Formula  Symmetry  System  experiment  Theory  Volume [Å³/atom]
Co$_{5}$SbO$_{12}$  C2/m  -  -  PBE+D3(BJ)  10.6
zinc-blende cadmium(II) telluride  F$\bar{4}$3m  +0.8% [001] uniaxial strain  unstrained CdTe (F-43m): volume 34.01 Å³/atom (diffraction)  DFT-PBE  35.9